First-principles data

Compound & Symmetry & Case & experimental value & Theory & V/N [Å3/atom] \\
\hline
AlTaO4 & P-4m2 & at 4.5 GPa & AlTaO4 (C2/m) at ambient pressure: volume 11.73 Å³/atom (diffraction) & PBE & 9.8 \\
AlCdGd$_{3}$S$_{7}$ & P6$_{3}$ & - & - & PBE+U & 22.0 \\
GeSi$_{2}$O$_{6}$ & C222 & at 12 GPa & - & rigid-ion Morse (force field) & 13.7 \\
cubic perovskite SnCaO$_{3}$ & - & - & volume 10.97 Å³/atom (diffraction) & rSCAN & 13.0 \\
cubic PbRbBr$_{3}$ & - & at 6 GPa & - & MACE-MPA-0 (machine-learned potential) & 34.7 \\
WTa$_{4}$C$_{5}$ & R-3m & - & - & PBEsol & 10.8 \\
WLa$_{2}$MgO$_{6}$ & R-3 & +2.4% biaxial strain in the (11-20) plane & - & r2SCAN & 12.8 \\
ordered Sc$_{0.5}$In$_{0.5}$N & R-3m & +1.5% biaxial strain in the (0001) plane & - & AM05 & 12.2 \\
CsCl-type TlI & - & - & volume 36.99 Å³/atom (diffraction) & PBE+SOC & 39.0 \\
Ta2MoHg & Fm-3m & at 12 GPa & - & PBE & 17.1 \\
GaSc$_{6}$N$_{7}$ & Immm & +1% biaxial strain in the (100) plane & - & PBEsol & 11.1 \\
ordered Ta$_{0.2}$Nb$_{0.8}$N & Cm & -3% uniaxial strain along [001] & - & PET-MAD-S 1.6 (machine-learned potential) & 10.7 \\
Ga2NAs & P3m1 & - & - & PBEsol & 16.6 \\
AgAuCuSn & P3m1 & -2% biaxial strain in the (0001) plane & - & r2SCAN & 19.3 \\
CuSbSe$_{2}$ & R3m & - & - & SevenNet-l3i5 (machine-learned potential) & 26.9 \\
ordered Sn$_{0.25}$Ge$_{0.375}$Si$_{0.375}$ & Cm & -2% uniaxial strain along [100] & - & MACE-MPA-0 (machine-learned potential) & 24.5 \\
rhombohedral Cr2Se3 & R-3 & - & volume 19.49 Å³/atom (diffraction) & PBE & 20.5 \\
Ni & Fm-3m & - & volume 10.94 Å³/atom (diffraction) & PBE & 10.9 \\
L10 NiCu & P4/mmm & +3% biaxial strain in the (100) plane & - & LDA & 10.9 \\
CoMo$_{2}$ & Fm-3m & - & - & EAM (force field) & 17.1 \\
CuC$_{6}$ & P6/mmm & - & - & r2SCAN+rVV10 & 8.7 \\
Ti$_{2}$MnO$_{4}$ & Fd-3m & +2% uniaxial strain along [001] & - & PBEsol & 10.9 \\
ST12 Si & - & - & Si (Fd-3m): volume 20.02 Å³/atom (diffraction) & GFN1-xTB (tight binding) & 20.2 \\
Ge3Si3N8 & Pm & -1% biaxial strain in the (100) plane & - & SevenNet-l3i5 (machine-learned potential) & 11.5 \\